First-principles data

- WMo2Br12 [P-31m]: r2SCAN+rVV10 largest atomic moment 2.10 μB, magnetisation 0.00 T, lead of parallel spins over the best other order -54 meV per magnetic atom
- LiCuO2 [P3m1]: r2SCAN meta-GGA (remark: the magnetic order is undecided) largest atomic moment 1.01 μB, magnetisation 0.00 T, size of the spin polarisation at Fermi level 100 %, lead of parallel spins over the best other order -10 meV per magnetic atom
- K2NaFe3Se4 [C2]: r2SCAN meta-GGA largest atomic moment 3.25 μB, magnetisation 0.00 T, lead of parallel spins over the best other order -20.5 meV per magnetic atom
- GdNiRhSi2 [I-4m2]: r2SCAN+rVV10 largest atomic moment 7.11 μB, magnetisation 1.18 T, size of the spin polarisation at Fermi level 15 %, lead of parallel spins over the best other order 8 meV per magnetic atom
- CaFeVO5 [C2/c]: r2SCAN meta-GGA largest atomic moment 3.65 μB, magnetisation 0.00 T, lead of parallel spins over the best other order -231 meV per magnetic atom
- VWO4 [C2/m]: r2SCAN+rVV10 largest atomic moment 1.38 μB, magnetisation 0.37 T, size of the spin polarisation at Fermi level 100 %, lead of parallel spins over the best other order 14 meV per magnetic atom
- MnPtO3 [R-3]: r2SCAN+rVV10 largest atomic moment 3.96 μB, magnetisation 0.00 T, lead of parallel spins over the best other order -40 meV per magnetic atom
- Y2MnCo3 [C2/m]: r2SCAN meta-GGA largest atomic moment 3.35 μB, magnetisation 0.76 T, size of the spin polarisation at Fermi level 36 %, lead of parallel spins over the best other order 78 meV per magnetic atom
- La5CuS4 [Cm]: r2SCAN meta-GGA largest atomic moment 0.15 μB, magnetisation 0.00 T, size of the spin polarisation at Fermi level 0.0 %, lead of parallel spins over the best other order -7 meV per magnetic atom
- U2BC [Cmcm]: GGA-PBE largest atomic moment 0.66 μB, magnetisation 0.00 T, size of the spin polarisation at Fermi level 0.0 %, lead of parallel spins over the best other order -2 meV per magnetic atom
- Ce2PTe [R-3m]: GGA-PBE largest atomic moment 0.77 μB, magnetisation 0.00 T, size of the spin polarisation at Fermi level 0.0 %, lead of parallel spins over the best other order -3 meV per magnetic atom
- VMnOs4Ge2 [P4/mmm]: r2SCAN meta-GGA largest atomic moment 3.39 μB, magnetisation 0.43 T, size of the spin polarisation at Fermi level 93 %, lead of parallel spins over the best other order 45 meV per magnetic atom
- Ca6GeBi2 [P-62m]: r2SCAN+rVV10 largest atomic moment 0.14 μB, magnetisation 0.08 T, size of the spin polarisation at Fermi level 100 %, lead of parallel spins over the best other order 47 meV per magnetic atom
- Sm2Mo2O7 [I41/a]: r2SCAN+U (remark: 4f moments left out) largest atomic moment 1.16 μB, magnetisation 0.33 T, lead of parallel spins over the best other order 21 meV per magnetic atom
- Co2MnMoO6 [R3]: r2SCAN+U (remark: the magnetic order is undecided) largest atomic moment 4.09 μB, magnetisation 0.00 T, lead of parallel spins over the best other order -18 meV per magnetic atom
- antiperovskite Fe3CuN: GGA-PBE largest atomic moment 2.12 μB, magnetisation 1.50 T, size of the spin polarisation at Fermi level 62 %, lead of parallel spins over the best other order 26 meV per magnetic atom [experiment: Fe3CuN (Pm-3m): saturation magnetisation = 1.6992 T (300 K, 10 nm thick polycrystalline film)]
- EuUO3 [Pnma]: r2SCAN meta-GGA largest atomic moment 6.65 μB, magnetisation 1.33 T, lead of parallel spins over the best other order 9 meV per magnetic atom
- BaFeNS [Cmcm]: r2SCAN+rVV10 largest atomic moment 2.95 μB, magnetisation 0.00 T, lead of parallel spins over the best other order -752 meV per magnetic atom
- Cs3Mn2Cl9 [Cm]: r2SCAN+U+rVV10 largest atomic moment 3.73 μB, magnetisation 0.00 T, lead of parallel spins over the best other order -2 meV per magnetic atom
- Mn2PdGe [P4/mmm]: r2SCAN meta-GGA largest atomic moment 3.91 μB, magnetisation 0.00 T, size of the spin polarisation at Fermi level 0.0 %, lead of parallel spins over the best other order -34 meV per magnetic atom
- FeAsO4 [I-4]: r2SCAN+U largest atomic moment 3.84 μB, magnetisation 0.00 T, lead of parallel spins over the best other order -10.5 meV per magnetic atom [experiment: FeAsO4 (P21/c): ordered moment = 4.01 μB (for Fe, 4.2 K, time-of-flight neutron powder diffraction)]
- rhenium tetrachloride [Cmmm]: r2SCAN+rVV10 largest atomic moment 0.97 μB, magnetisation 0.00 T
- CsFeO4 [P-1]: r2SCAN+U (remark: the magnetic order is undecided) largest atomic moment 3.95 μB, magnetisation 0.00 T, lead of parallel spins over the best other order -30 meV per magnetic atom
- NaCuF5 [P21]: r2SCAN meta-GGA largest atomic moment 0.50 μB, magnetisation 0.00 T, lead of parallel spins over the best other order -8 meV per magnetic atom
- LuTiGe [P4/nmm]: r2SCAN meta-GGA largest atomic moment 0.69 μB, magnetisation 0.10 T, size of the spin polarisation at Fermi level 33 %, lead of parallel spins over the best other order 13 meV per magnetic atom
- manganese carbodiimide [R-3m]: r2SCAN meta-GGA largest atomic moment 4.19 μB, magnetisation 0.00 T, lead of parallel spins over the best other order -65 meV per magnetic atom
- Cs2MnPdCl6 [P4/mmm]: r2SCAN+U+rVV10 largest atomic moment 4.44 μB, magnetisation 0.00 T, lead of parallel spins over the best other order -66 meV per magnetic atom
- Fe2GeSe4 [Pmn21]: r2SCAN meta-GGA largest atomic moment 3.24 μB, magnetisation 0.00 T, lead of parallel spins over the best other order -138 meV per magnetic atom
- NpGa6 [P4/nbm]: GGA-PBE largest atomic moment 3.76 μB, magnetisation 0.00 T, size of the spin polarisation at Fermi level 0.0 %, lead of parallel spins over the best other order -19 meV per magnetic atom
- KU2O6 [P212121]: r2SCAN+U largest atomic moment 0.89 μB, magnetisation 0.00 T, lead of parallel spins over the best other order -4 meV per magnetic atom
- Li4CoFe3O8 [P-4m2]: r2SCAN+U largest atomic moment 3.96 μB, magnetisation 0.00 T, lead of parallel spins over the best other order -105 meV per magnetic atom
- EuCdPb [P63mc]: r2SCAN meta-GGA largest atomic moment 6.91 μB, magnetisation 0.94 T, size of the spin polarisation at Fermi level 60 %, lead of parallel spins over the best other order 1 meV per magnetic atom